First-principles data

PBEsol predicts that monoclinic AlFeO₆Sb₂ in C2/m, monoclinic has a mass per unit volume of 6.372 g/cm^3, an avg. NN distance r_NN of 1.923 angstrom, an a of 5.596 angstrom, a cell length b of 5.256 angstrom, a c of 7.483 angstrom and an angle between the a and c axes of the conventional cell of 90.12 °.
rev-vdW-DF2 predicts that trigonal PbS₂Se₂Ti in P3m1, trigonal has a mass per unit volume of 5.684 g/cm^3, an avg. NN distance r_NN of 2.615 angstrom, an a of 3.684 angstrom, a c of 11.86 angstrom and an average distance from the Pb site to its 6 nearest neighbors of 2.734 angstrom.
PBEsol predicts that delafossite AgAlO₂ in R3̄m, rhombohedral has a mass per unit volume of 6.324 g/cm^3, an avg. NN distance r_NN of 1.962 angstrom, an a of 2.882 angstrom, a c of 18.27 angstrom and an average distance from the Ag site to its 2 nearest neighbors of 2.088 angstrom. In experiments on it, a = 2.887, c = 18.316 Å (3-layer polytype, powder XRD).
PBE gives orthorhombic ordered In₀.₂₅Ga₀.₇₅P in Amm2, orthorhombic a mass per unit volume of 4.182 g/cm^3, an avg. NN distance r_NN of 2.407 angstrom, an a of 3.971 angstrom, a cell length b of 7.954 angstrom, a c of 11.26 angstrom and an average distance from the P site to its 4 nearest neighbors of 2.436 angstrom.
PBEsol predicts that Li4BN2Cl in P4/mmm has a mass per unit volume of 1.237 g/cm^3, an avg. NN distance r_NN of 1.872 angstrom, an a of 4.186 angstrom, a c of 7.816 angstrom and an average distance from the Li site to its 2 nearest neighbors of 2.094 angstrom.
PBE+D3(BJ) predicts that WTaS3Se in P3m1 has a mass per unit volume of 8.002 g/cm^3, an avg. NN distance r_NN of 2.457 angstrom, an a of 3.260 angstrom, a c of 12.18 angstrom and an average distance from the Ta site to its 6 nearest neighbors of 2.457 angstrom.
PBE predicts that trigonal ordered Cd₀.₂₅Hg₀.₇₅S in P3m1, trigonal has a mass per unit volume of 6.523 g/cm^3, an avg. NN distance r_NN of 2.589 angstrom, an a of 4.235 angstrom, a c of 13.81 angstrom and an average distance from the Hg site to its 4 nearest neighbors of 2.597 angstrom.
PBE predicts that orthorhombic ordered LiCaP₀.₅As₀.₅ in Pmm2, orthorhombic has a mass per unit volume of 2.652 g/cm^3, an avg. NN distance r_NN of 2.657 angstrom, an a of 4.059 angstrom, a cell length b of 4.221 angstrom, a c of 7.306 angstrom and an average distance from the Ca site to its 12 nearest neighbors of 3.171 angstrom.
PBEsol predicts that cubic CoTa in Pm3̄m, cubic (remark: not the ground state) has a mass per unit volume of 14.32 g/cm^3, an avg. NN distance r_NN of 2.624 angstrom, an a of 3.030 angstrom and an average distance from the Ta site to its 8 nearest neighbors of 2.624 angstrom.
PBE gives orthorhombic ordered InAs₀.₅Sb₀.₅ in Pmc2₁, orthorhombic a mass per unit volume of 5.364 g/cm^3 and an avg. NN distance r_NN of 2.732 angstrom.
rev-vdW-DF2 gives trigonal ordered ReS₀.₂₅Te₁.₇₅ in P3m1, trigonal a mass per unit volume of 9.411 g/cm^3, an avg. NN distance r_NN of 2.658 angstrom, an a of 3.586 angstrom, a c of 26.47 angstrom and an average distance from the Re site to its 6 nearest neighbors of 2.670 angstrom.
r2SCAN gives monoclinic In₃Li₅O₄ in P2, monoclinic a mass per unit volume of 3.926 g/cm^3, an avg. NN distance r_NN of 1.876 angstrom, an a of 4.807 angstrom, a cell length b of 7.357 angstrom, a c of 5.316 angstrom and an angle between the a and c axes of the conventional cell of 94.47 °.